* Cs4HSeCl (I4mm): r²SCAN+rVV10 shortest Cs–H distance 2.79 angstrom, shortest Cs–Se distance 3.46 angstrom, shortest Cs–Cl distance 3.50 angstrom
* La (Im-3m): r²SCAN ΔEf 0.1 eV atom⁻¹
* ZrVI6 (P-31m): HSE06 computed min. direct gap 2.21 eV, computed band gap including spin-orbit coupling 2.11 eV
* Sc3MgPd12 (P4/mmm): r²SCAN average Bader volume per Sc atom 9.8 Å^3, average Bader volume per Mg atom 5.5 Å^3, average Bader volume per Pd atom 17.8 Å^3
* Mg5Sn4Bi (P4/mmm): r²SCAN real dielectric function ε1(633 nm) -5.9, ε2 at 633 nm 12
* Hf2Pd4In3 (P-3m1): r²SCAN density of states at the Fermi energy including spin-orbit interaction 0.50 per eV per atom
* TlHF3 (C2/c): HSE06 computed electronic band gap 2.7 eV
* RuS2 (Pnnm): r²SCAN computed electronic band gap 1.0 eV; vs observed: RuS2 (Pa-3): band gap = 1.22 eV (single crystal, optical absorption)
* Mg12RuIn6 (R-3): r²SCAN interband imaginary permittivity ε″ at 3 eV 10, interband imaginary permittivity ε″ at 5 eV 2.2
* Pu3SeI7 (P3m1): r²SCAN+rVV10 band center ε_5p − E_VBM of occupied I states -2.21 eV
* C4H10ClF2N (P2_1/c): r²SCAN+rVV10 shifted to the HSE06 gap principal index of refraction at λ = 589 nm with vibration direction 30° from c 1.57, refractive index n at 56° from [100] (λ = 589 nm) 1.59, refractive index along the b axis at 589 nm 1.60
* Ir2FeAl (P4/mmm): r²SCAN bare plasma frequency ωpl 2.15 eV, root mean square (RMS) electron velocity on the Fermi surface 2.40 ×10⁵ m/s, λ × ρ0 34.8 ×10⁻¹⁶ Ω m², smallest principal plasma frequency 0.70 eV, ωp,max 2.59 eV, best-axis ρλ 25.0 ×10⁻¹⁶ Ω m²